Simulation summary

SnGeS2 in #31, +4.5% [001]/[010] shear strain | GLLB-SC | computed minimum direct band gap: 1.710 eV
KMgLaTeO6 in #216 | PET-OMAD-S+D3(BJ) (machine-learned potential) | average volume per atom: 12.5 A^3/atom
NaZnO4 in P2/m, +1.5% uniaxial strain along [010], other dimensions held | PET-OMat-S (machine-learned potential) | elastic strain energy: 0.894 meV atom⁻¹ | stress along the uniaxial loading direction (positive for tension): 1.639 GPa
Pb2HfSnO6 in #123, at a pressure of 5 GPa | DFT-PBE | average volume per atom: 13.8 A^3/atom
dimolybdenum nitride in #166 | DFT-PBEsol | near-Fermi-level density of states (DOS, window half-width ≈ 0.2 eV): 0.577 states/eV per atom | average vF: 4.018 10⁵ m/s
zinc-blende indium monophosphide | DFT-PBEsol (remark: doubtful) | static εr: 15.1 [experimental value: static permittivity 12.6 (cubic)]
layered α-lithium metaaluminate, ε_biax = -2.4% in the (0001) plane | DFT-PBEsol | lowest q = 0 optical phonon frequency ν_opt (minus sign if imaginary): 281.9 cm-1 | average high-frequency dielectric constant: 3.081
SnSi3O8 in #25, uniaxial strain ε = -2% along [001] | PET-MAD-S 1.6 (machine-learned potential) | elastic strain energy: 6.179 meV atom⁻¹ | stress along the uniaxial loading direction (positive for tension): -11.27 GPa
NiCu5Al2 in #166 | DFT-PBEsol | heat of formation: -0.21 eV atom⁻¹
WSeTe in #187, ε_biax = -1.5% in the (0001) plane | rev-vdW-DF2 | average volume per atom: 23.1 A^3/atom
RuCo2NiSi8 in #65, ε_biax = +1% in the (001) plane | GFN1-xTB (tight binding) (remark: doubtful: it relaxed to a cell whose proportions differ from the given one's by over 8%) | average volume per atom: 14.9 A^3/atom
SnZnS2 in #123 | DFT-PBEsol | average vF: 6.565 10⁵ m/s
R-niobia, ε_biax = +1% in the (001) plane | DFT-PBE (remark: doubtful: the pseudopotential, basis or grid may have caused an error) | distance from niobium to the furthest atom in its first coordination sphere: 2.247 Å | strain perpendicular to the (001) plane: -0.612 %
Ba2ZrTiO6 in #225, +1.5% biaxial (001) strain at constant perpendicular cell length | SCAN | computed minimum direct band gap: 2.696 eV
Sr2CuCl4I2 in I4/mmm, at 1.5 GPa | rVV10 | average volume per atom: 30.4 A^3/atom
AlIn3Sb2As2 in #6 | PET-OMAD-S (machine-learned potential) | lowest q = 0 optical phonon frequency ν_opt (minus sign if imaginary): 41.21 cm-1
MgZnO2 in #166 | DFT-PBE (remark: without LO-TO splitting) | ω_max(Γ): 522 cm-1
spinel disodium molybdate | DFT (LDA) | average volume per atom: 12.7 A^3/atom [experimental value: volume 13.50 Å³/atom (298 K, diffraction)]
AlB4N4P in Cm, at 5 GPa | GFN1-xTB (tight binding) | average volume per atom: 9.8 A^3/atom
Sc4InAl2N7 in R3m, +1.5% uniaxial strain along [1-100], other dimensions held | PET-OMat-S (machine-learned potential) | elastic strain energy: 2.925 meV atom⁻¹ | stress along the uniaxial loading direction (positive for tension): 5.606 GPa
WMoGeSi3 in P4mm, -2% biaxial strain in the (001) plane | revTPSS | near-Fermi-level density of states (DOS, window half-width ≈ 0.2 eV): 0.127 states/eV per atom
Ni2TaSi in #99 | PET-OMat-S (machine-learned potential) | lowest q = 0 optical phonon frequency ν_opt (minus sign if imaginary): 111.9 cm-1
Ca2TiNbO6 in P4/mmm | DFT-r2SCAN (remark: doubtful: it includes the strain energy of another functional's geometry) | heat of formation: -3.17 eV atom⁻¹
NiCu4 in #166 | MS2 (remark: doubtful: it includes the strain energy of another functional's geometry) | heat of formation: 0.02 eV atom⁻¹
Ge2C3 in #166, at a pressure of 4.5 GPa | DFT-r2SCAN | computed energy band gap: 0.00 eV
Sn2STe in P4/mmm | PET-MAD-S 1.6 (machine-learned potential) | average volume per atom: 28.9 A^3/atom
AlGa2Sb3S9, ultrathin sheet | DFT-HSE06 | computed minimum direct band gap: 1.770 eV
YAlP2 in P3m1 | PET-OMat-S (machine-learned potential) (remark: without LO-TO splitting) | ω_max(Γ): 394 cm-1
In2GaAsSb2 in Imm2, +3.6% biaxial strain in the (010) plane, other dimensions held | DFT-PBEsol | lowest q = 0 optical phonon frequency ν_opt (minus sign if imaginary): 43.82 cm-1
Li2NbTaO6 in #148 | DFT-PBE (remark: doubtful) | hole eff. mass (directional harmonic avg.): 1.838 m₀
Fe2HfTiO6 in #146, at a pressure of 3 GPa | DFT (LDA) | unit-cell parameter a: 4.812 Å | c lattice constant: 14.05 Å | crystallographic density Dx: 7.674 g cm⁻³ | mean nearest-neighbour (NN) spacing: 1.923 Å | distance from hafnium to the closest atom in its first coordination shell: 2.002 Å | distance from hafnium to the furthest atom in its first coordination sphere: 2.113 Å
In3SbSe6, ultrathin sheet, in the Bi3SbSe6 lattice | DFT (LDA) | mean nearest-neighbour (NN) spacing: 2.664 Å | thickness excluding van der Waals radii: 6.477 Å | average of the 6 shortest interatomic distances from the In site: 2.822 Å